| Crystal | Space group | Case | Functional | Result | experiment |
|---|---|---|---|---|---|
| Ca2Ga2Se5 | P-3m1 | on the lattice of Ca2Al2Se5 | HSE06+D3 | calculated lowest direct bandgap 0.914 eV | - |
| ZrAuGa | F-43m, cubic | +0.75% uniaxial strain along [001] | HSE06 | calculated lowest direct bandgap 0.988 eV | - |
| K2PBr5 | I4mm | - | DD-RSH-CAM | calculated lowest direct bandgap 4.593 eV | - |
| AlNbO4 | F-43m | at 4 GPa | DD-r²SCANH | calculated lowest direct bandgap 9.286 eV | - |
| CaZnSi2N4 | I-4 | - | LDA | calculated lowest direct bandgap 3.046 eV | - |
| Rb2SF4Br2 | I4/mmm | on the lattice of Rb2SeF4Br2 | SCAN0 | calculated lowest direct bandgap 2.926 eV | - |
| CdAlSbSe | R3m, rhombohedral | -3% biaxial strain in the (0001) plane | HSE06 | calculated lowest direct bandgap 1.115 eV; elastic strain energy 17.85 meV per atom; average in-plane normal stress (+ tensile, − compressive) -3.392 GPa | - |
| Au2InAlS2Se2 | C2 | - | LMBJ | calculated lowest direct bandgap 2.451 eV | - |
| RbCdP | P4/nmm, tetragonal | - | LDA (VWN) | calculated lowest direct bandgap 0.338 eV | - |
| Cd2ZnSSe2 | P3m1 | - | r2SCAN | calculated lowest direct bandgap 1.115 eV | - |
| SrMgTl2Cl6 | R-3, rhombohedral | - | PBEsol | calculated lowest direct bandgap 4.136 eV | - |
| NaSrP | F-43m, cubic | - | WC | calculated lowest direct bandgap 1.752 eV | - |
| Be4CdZn3Te8 | P3m1 | - | PBEsol0 | calculated lowest direct bandgap 2.985 eV | - |
| ordered Hg0.5Zn0.5S | I-42d, tetragonal | at 4.5 GPa | HSE06 | calculated lowest direct bandgap 1.765 eV | - |
| ordered Sc0.5In0.5N | P-3m1, trigonal | - | HSE06 | calculated lowest direct bandgap 2.262 eV | - |
| K3AgCl4 | Cmmm | - | HSE06 | calculated lowest direct bandgap 4.657 eV | - |
| ordered BiOCl0.5I0.5 | P4mm, tetragonal | - | HSE06 | calculated lowest direct bandgap 2.848 eV | - |
| Sr5MgO6 | C2/m, monoclinic | +3% biaxial strain in the (100) plane | HSE06 | calculated lowest direct bandgap 4.686 eV | - |
| GaAl2N2As | P21 | - | HSE06 | calculated lowest direct bandgap 3.252 eV | - |
| YGa2AlN4 | I-4, tetragonal | - | PBEsol | calculated lowest direct bandgap 2.482 eV | - |
| 2H-CuAlO2 | P63/mmc | +2% biaxial strain in the (11-20) plane, other dimensions held | DD-RSH-CAM | calculated lowest direct bandgap 5.114 eV | - |
| ordered In0.5Al0.5P | P3m1, trigonal | -2.25% uniaxial strain along [0001], other dimensions held | GW (G₀W₀@r²SCAN) | calculated lowest direct bandgap 2.567 eV | In0.5Al0.5P (alloy, F-43m): smallest direct gap 2.69 eV (film, 5 K) |
| Sc4InGaN6 | C2/m, monoclinic | - | HSE06 | calculated lowest direct bandgap 2.679 eV | - |
| BSi2P | I-42d, tetragonal | at 2 GPa | HSE06 | calculated lowest direct bandgap 0.905 eV | - |